{"compound": "SnCu2Y2", "space_group": "Cmmm", "method": "DFT-r2SCAN", "spin polarisation of the current, negative for the minority spin [%]": 0.00, "lowest plasma frequency of any direction [eV]": 3.16, "highest plasma frequency of any direction [eV]": 5.66, "resistivity times mean free path [10⁻¹⁶ Ω m²]": 14.2, "resistivity times mean free path, along the best axis [10⁻¹⁶ Ω m²]": 9.0, "resistivity times mean free path, along the worst axis [10⁻¹⁶ Ω m²]": 21.5}
{"compound": "Al2Ti5CN2", "space_group": "R3m", "method": "DFT-r2SCAN", "bulk modulus [GPa]": 174}
{"compound": "Mo2VTi2", "space_group": "I4/mmm", "system": "(110) facet, slab: large", "method": "the study of adsorption in BEEF-vdW (on RPBE's structures)", "spread of the adsorption energy of H over BEEF-vdW's ensemble [eV]": 0.06}
{"compound": "GaLaSe2", "space_group": "Pm", "method": "r2SCAN+rVV10", "volume [Å³/atom]": 24.6}
{"compound": "GaCo2Fe8", "space_group": "C2/m", "system": "(11-1) facet", "method": "DFT-r2SCAN", "surface energy [J/m2]": 2.53}
{"compound": "Zn2Sn2As3P", "space_group": "C2", "system": "neutral Zn vacancy, Zn-rich", "method": "r2SCAN+rVV10", "formation energy [eV]": 2.44}
{"compound": "NiZr2As2", "space_group": "P63/mmc", "method": "DFT-r2SCAN", "shear modulus [GPa]": 73, "Young's modulus [GPa]": 189}
{"compound": "ZrSe2 (zirconium(IV) selenide)", "space_group": "P-3m1", "system": "H in an interstitial position (H_{i})", "method": "r2SCAN+rVV10, against HSE06's band edges", "defect's deepest level, from the nearer band edge [eV]": 0.20, "defect's donor level, below the conduction-band bottom [eV]": 0.20, "defect's acceptor level, above the valence-band top [eV]": 0.77, "formation energy of interstitial H⁺ at the valence-band top [eV]": 0.80}
{"compound": "fergusonite lanthanum orthoniobate", "method": "r2SCAN+U", "bulk modulus [GPa]": 103, "observed": "bulk modulus = 111 GPa"}
{"compound": "BaLaCuO5B", "space_group": "P4bm", "method": "DFT-r2SCAN", "largest atomic moment [μB]": 0.51, "magnetisation [T]": 0.00}
{"compound": "YRbCs2Cl6", "space_group": "Fm-3m", "system": "(111) facet", "method": "DFT-r2SCAN", "remark": "perhaps lowered by a distortion", "surface energy [J/m2]": 0.16}
{"compound": "Ce5Ge3C", "space_group": "P63/mcm", "method": "DFT-r2SCAN", "density [g/cm³]": 7.10, "energy above competing phases [meV/atom]": 41, "cohesive energy [eV/atom]": 5.06, "states at Fermi level [per eV per atom]": 1.05}
{"compound": "ScBi3O6", "space_group": "R-3", "method": "DD-r2SCANH with spin-orbit coupling", "calculated band gap [eV]": 3.88}
{"compound": "FeRe2O8 (ferrous perrhenate)", "space_group": "C2/m", "system": "neutral O vacancy (VO)", "method": "DFT-r2SCAN", "change of the net moment by a vacancy [μB]": 0.00}
{"compound": "Sn11CdBa4O16", "space_group": "Pm", "method": "DFT-r2SCAN", "electron mass in the lightest direction [mₑ]": 1.36, "electron mass in the heaviest direction [mₑ]": 9.98, "electrons' distance to the next band at their edge [eV]": 1.68, "electrons' least distance to the next band, among the states near their edge [eV]": 1.26, "distance from the electrons' edge to the other spin's [eV]": 0.00, "hole mass in the lightest direction [mₑ]": 0.56}
{"compound": "La2SbO2", "space_group": "I4/mmm", "method": "DFT-r2SCAN", "bulk modulus [GPa]": 67}
{"compound": "Sn7ZnTl8P8S32", "space_group": "P1", "method": "HSEsol", "calculated band gap with spin-orbit coupling [eV]": 2.22, "density [g/cm³]": 4.59, "energy above competing phases [meV/atom]": 7}
{"compound": "PbCs2Br6", "space_group": "Fm-3m", "system": "(210) facet", "method": "r2SCAN+rVV10", "remark": "perhaps lowered by a distortion", "surface energy [J/m2]": 0.26}
{"compound": "BeHg3Se4", "space_group": "I-42m", "system": "neutral Hg vacancy (VHg)", "method": "r2SCAN+rVV10", "change of the net moment by a vacancy [μB]": 0.00}
{"compound": "AlAu4Cu5", "space_group": "P-1", "method": "DFT-r2SCAN", "formation energy [eV/atom]": -0.12}
{"compound": "ordered Sn0.25Ge0.75", "space_group": "P-4m2", "system": "antimony dissolved at low concentration", "method": "DFT-r2SCAN", "heat of solution of Sb on Sn's site [eV]": 0.52, "heat of solution of Sb on Sn's site at saturation [eV]": 0.56, "change of volume by one atom of Sb on Sn's site [Å³]": 8.1}
{"compound": "TaO2 (tantalum(IV) oxide)", "space_group": "P21/c", "system": "(101) facet", "method": "DFT-r2SCAN", "surface energy [J/m2]": 1.40}
{"compound": "Ag2CdSnSe2S2", "space_group": "Pc", "method": "r2SCAN+rVV10", "formation energy [eV/atom]": -0.42}
{"compound": "Bi2SiO5", "space_group": "Cmc21", "system": "no spin", "method": "DFT-r2SCAN", "calculated band gap [eV]": 3.31}
{"compound": "SnTiZr2O8", "space_group": "P2", "method": "DFT-r2SCAN", "bulk modulus [GPa]": 188}
{"compound": "Li2MgSiO4 (lithium magnesium orthosilicate)", "space_group": "Pc", "system": "(010) facet", "method": "r2SCAN+rVV10", "semilocal electron affinity [eV]": 0.54, "semilocal ionisation energy [eV]": 6.33}
{"compound": "3R-molybdenum(IV) selenide", "space_group": "R3m", "method": "QSGW", "calculated band gap [eV]": 1.35, "observed": "MoSe2 (3-layer polytype, R3m): optical gap = 1.51 eV (nanostructure, 2 layers, photoluminescence)"}
{"compound": "W7Mo24Ge", "space_group": "Fm-3m", "method": "DFT-r2SCAN", "density [g/cm³]": 12.14, "energy above competing phases [meV/atom]": 20, "cohesive energy [eV/atom]": 6.09, "states at Fermi level [per eV per atom]": 0.45}
{"compound": "cubic pyrochlore calcium pyrotantalate", "system": "Cu in an interstitial position (Cu_{i})", "method": "r2SCAN, against HSE06's band edges", "defect's donor level, below the conduction-band bottom [eV]": 0.31, "defect's deepest level, from the nearer band edge [eV]": 0.79}
{"compound": "Sn2WO5", "space_group": "P21/c", "method": "r2SCAN+rVV10", "bulk modulus [GPa]": 33}
{"compound": "FeNa2KO3", "space_group": "Pnma", "method": "r2SCAN+U", "net magnetic moment [μB/atom]": 0.00}
{"compound": "A15 W3Si", "method": "DFT-r2SCAN", "density [g/cm³]": 16.22, "energy above competing phases [meV/atom]": 64, "cohesive energy [eV/atom]": 7.20, "states at Fermi level [per eV per atom]": 0.38, "observed": "density = 16.2 g/cm³ (X-ray)"}